Calculated properties

When rhombohedral GaIn (space group R-3m, no. 166) is calculated with RPBE, the cell volume per atom is 25 A^3/atom.
We ran GGA-PBE on monoclinic AuCu3Sn4 (space group P2/m, no. 10) (at a pressure of 4.5 GPa) and found that its cell volume per atom is 19 A^3/atom.
When WNbSe2Te2 (space group P3m1) (+1.6% biaxial strain in the (0001) plane) is calculated with rev-vdW-DF2, the cell volume per atom is 24 A^3/atom.
When trigonal Ni3PdSi2 (space group P-3m1, no. 164) (at a pressure of 1.5 GPa) is calculated with MACE-MPA-0 (machine-learned potential), the cell volume per atom is 12 A^3/atom.
When RuSi2 (space group Fm-3m) is calculated with GGA-PBE, the cell volume per atom is 15 A^3/atom.
When tetragonal KO6ScSn2 (space group P4/mmm, no. 123) is calculated with GGA-PBE, the cell volume per atom is 13 A^3/atom.
We ran rev-vdW-DF2 on trigonal HSi (space group P-3m1, no. 164) and found that its cell volume per atom is 16 A^3/atom. Experimentally, it has a volume of 17.15 Å³/atom (diffraction).
When β-trisilicon tetranitride (at a pressure of 8 GPa) is calculated with WC, the cell volume per atom is 10 A^3/atom. In experiments on Si3N4 (P63/m) at ambient pressure, the volume is 10.39 Å³/atom (150 K, diffraction).
When coesite (silicon(IV) oxide) ((001) plane strained biaxially by +2.25%) is calculated with non-SCC DFTB (tight binding), the cell volume per atom is 11 A^3/atom. As measured, unstrained SiO2 (C2/c) has a volume of 11.38 Å³/atom (diffraction).
We ran LAK on cubic NdO3Ru (space group Pm-3m, no. 221) and found that its cell volume per atom is 13 A^3/atom.
We ran MACE-MPA-0 (machine-learned potential) on orthorhombic Ge3O8Sn (space group Cmmm, no. 65) and found that its cell volume per atom is 10 A^3/atom.
We ran GGA-PBE on rhombohedral As4Ga5P (space group R3m, no. 160) and found that its cell volume per atom is 23 A^3/atom.
We ran PET-OMat-S+D3(BJ) (machine-learned potential) on indium mononitride (InN) ((0001) plane strained biaxially by +2%) and found that its cell volume per atom is 16 A^3/atom. In experiments on unstrained InN (P63mc), the volume is 15.39 Å³/atom (diffraction).
When trigonal lithium hexafluorostannate (Li2SnF6) (space group P-31m, no. 162) is calculated with GGA-PBEsol, the cell volume per atom is 11 A^3/atom.
When monoclinic cobalt monogermanide (space group C2/m, no. 12) ((001) plane strained biaxially by +2.4%) is calculated with PET-MAD-S 1.6 (machine-learned potential), the cell volume per atom is 13 A^3/atom.
When MgZnO2 (space group P-3m1) (+1.2% uniaxial strain along [11-20]) is calculated with r²SCAN+D3(BJ)-ATM, the cell volume per atom is 9 A^3/atom.
When tetragonal O6Sr2TiZr (space group I4/m, no. 87) ((001) plane strained biaxially by +0.75%) is calculated with rigid-ion Morse (force field), the cell volume per atom is 13 A^3/atom.
We ran PBE+D3 on orthorhombic Ag2CuSb (space group Pmn21, no. 31) and found that its cell volume per atom is 18 A^3/atom.
When tetragonal BiMgReSb (space group I4/mmm, no. 139) (at a pressure of 2 GPa) is calculated with GGA-PBEsol, the cell volume per atom is 22 A^3/atom.
We ran r²SCAN on AlIr (space group R-3m) and found that its cell volume per atom is 14 A^3/atom.
When rock-salt PbTe (space group Fm-3m) is calculated with SCAN, the cell volume per atom is 34 A^3/atom. In the lab, PbTe (Fm-3m) shows a volume of 33.73 Å³/atom (diffraction).
When HfSSe (space group P3m1) is calculated with optB88-vdW, the cell volume per atom is 24 A^3/atom.
When tetragonal barium ferroniobate (Ba2FeNbO6) (space group P4/mmm, no. 123) ((001) plane strained biaxially by +1.5%) is calculated with GGA-PBEsol, the cell volume per atom is 13 A^3/atom.
When rhombohedral Cl6Cs2LiSc (space group R-3m, no. 166) is calculated with SevenNet-l3i5 (machine-learned potential), the cell volume per atom is 29 A^3/atom. As measured, it has a volume of 27.66 Å³/atom (diffraction).